First-principles data

According to SCAN+rVV10, Pt substituting for Au (site 2 of 2) in Au3O4 (P21/c) (1 in 12) (remark: doubtful: it includes the strain energy of another functional's geometry) has a substitution energy of -0.96 eV.
At the PET-OMAD-S+D3(BJ) (machine-learned potential) level, InGaSe3 (P21/m) shows a bulk modulus of 32 GPa.
At the r²SCAN level, calcium titanate-type MgAl2O4 shows a lattice parameter along the a axis of 2.775 Å, a b lattice parameter of 9.170 Å and a c-axis lattice parameter of 9.372 Å. In experiments on it, a = 2.79, b = 9.213, c = 9.397 Å (single crystal, single-crystal X-ray diffraction, on the paper's own axes).
According to N12, a (101) slab of LiLuS2 (I41/amd, No. 141) (9.5 Å film) (remark: doubtful: it includes the strain energy of another functional's geometry) has a specific surface energy of 0.45 J m-2.